Simulation summary

Within r²SCAN, Mn8Co13Sb8 in R3m is found to have a formation energy of -0.1 eV per atom.
Within r²SCAN, Y2BiScS6(101) surface in Ibca, No. 73 is found to have a surface energy of 0.6 J/m².
MnVW4Se12 in Amm2, No. 38 was studied in r2SCAN+rVV10, where its volume equals 20 Å³ per atom.
The (221) surface of Be8Ge8P15N in P1 was studied in r²SCAN, where its surface energy equals 1.1 J/m².
Within r²SCAN, BaAlAsO in Cmcm is found to have a density of 5.04 g/cm³, an energy above competing phases of 118 meV/atom and a cohesive energy of 4.85 eV/atom.
Li3SrCaPN4 in P21, No. 4 was studied in an estimate of Ce³⁺'s light (r2SCAN+U ΔSCF and a learned potential's force constants), where its estimated Stokes shift of Ce³⁺ equals 0.51 eV and its estimated width of each of Ce³⁺'s two emission bands at 300 K equals 296 meV.
Within r2SCAN+U, PbMo2O8 in I-4, No. 82 is found to have a density of 6.17 g/cm³ and an energy above competing phases of 164 meV/atom.
AcGaO3(001) surface in Imma, No. 74 was studied in r²SCAN, where its surface energy equals 1.4 J/m².
Within PBEsol, Pt2GeSi(011) surface in P21/m, No. 11 is found to have a surface energy of 1.2 J/m².
Experiment gives Ru2NbAl (Fm-3m) a volume of 14.43 Å³/atom (diffraction). Within r²SCAN, L21 Ru2NbAl is found to have a volume of 15 Å³ per atom.
KNaBaBi3ReO13 in P-3 was studied in vdW-DF-cx, where its net magnetic moment equals 0.0 μB per atom.
The (112) surface of ThZrSb in P4/nmm was studied in r²SCAN, where its work function equals 3.2 eV.
LiMn6Ge6 in P6/mmm, No. 191 was studied in r²SCAN, where its volume equals 14 Å³ per atom.
Within r2SCAN+rVV10, Be24Hf23Zr2Te24 in Pmm2, No. 25 is found to have a shear modulus of 24 GPa and a Young's modulus of 62 GPa.
Within optB86b-vdW, PaTe3 in P21/m is found to have a calculated band gap of 0.0 eV.
Ga5Al3TiO14 in P1, No. 1 was studied in PBEsol, where its density equals 5.37 g/cm³ and its energy above competing phases equals 44 meV/atom.
Within r²SCAN, Ni6As7(0001) surface in P-6m2, No. 187 (remark: on (0001), next to As) is found to have a barrier to splitting gaseous H2S in r2SCAN of 0.39 eV, a barrier to splitting adsorbed H2S in r2SCAN of 0.50 eV, a transition-state energy for splitting H2S in r2SCAN of 0.39 eV and an energy of H2S's fragments side by side in r2SCAN of -0.26 eV.
A substitutional As impurity at the Se site (AsSe) in LiPb3SiSe4Cl3 in P63, No. 173 was studied in r2SCAN, against HSE06's band edges, where its defect's donor level, below the conduction-band bottom equals 2.14 eV, its defect's acceptor level, above the valence-band top equals 0.93 eV, its defect's deepest level, from the nearer band edge equals 0.93 eV and its defect's classical barrier to capture equals 1.43 eV.
BaSmAlO4 in P212121 was studied in r²SCAN (remark: 4f moments left out), where its net magnetic moment equals 0.0 μB per atom.
AgTaO3 in C2/c, No. 15 was studied in HSE06, where its net magnetic moment equals 0.0 μB per atom.
The (001) surface of Ba32Ga12O in P1 was studied in RPBE (remark: relaxed again to a volume 12% larger than its try's), where its adsorption energy of H by RPBE equals -0.61 eV, its adsorption energy of NH by RPBE equals -0.84 eV and its adsorption energy of H less that of NH by RPBE equals 0.23 eV.
Th2C in P-3m1, No. 164 was studied in r²SCAN, where its largest atomic moment equals 0.08 μB, its magnetisation equals 0.00 T and its size of the spin polarisation at Fermi level equals 0.00 %.
In the lab, TiB (Pnma) shows a density of 4.56 g/cm³ (orthorhombic, theoretical (X-ray) density) and a cohesive energy of 279 kcal/mol (298 K). Within r²SCAN, TiB in Pnma is found to have a density of 4.60 g/cm³, an energy above competing phases of -19 meV/atom, a cohesive energy of 6.33 eV/atom and a states at Fermi level of 0.45 per eV per atom.
Within r²SCAN, AlZr3Ge2Te3 in Pmmn, No. 59 is found to have a density of 6.97 g/cm³, an energy above competing phases of 34 meV/atom, a cohesive energy of 4.76 eV/atom and a states at Fermi level of 0.29 per eV per atom.
Hf2N2Po in Immm, No. 71 was studied in r²SCAN, where its formation energy equals -1.5 eV per atom.
Within r²SCAN, Hf3Ga2B4 in P-6m2, No. 187 is found to have a net magnetic moment of 0.0 μB per atom.
Li3(CO3)(OH) in P21/c, No. 14 was studied in HSE06+D3, where its formation energy equals -1.9 eV per atom.
Tc3As in C2/m, No. 12 was studied in PBEsol, where its shear modulus equals 139 GPa and its Young's modulus equals 358 GPa.
Within r2SCAN+rVV10, a neutral Ba vacancy in Ba2PtH4 in I4/mmm (Ba-rich) is found to have a formation energy of 3.8 eV.
CsAlGeO4 in Pma2, No. 28 was studied in HSE06, where its calculated band gap equals 4.7 eV.
Within r²SCAN, Sn5Te6 in C2/m, No. 12 is found to have a formation energy of -0.2 eV per atom.
Within r²SCAN, Ti9GeS16 in P-3m1, No. 164 is found to have a largest atomic moment of 0.54 μB, a magnetisation of 0.09 T, a size of the spin polarisation at Fermi level of 74 % and a lead of parallel spins over the best other order of 10 meV per magnetic atom.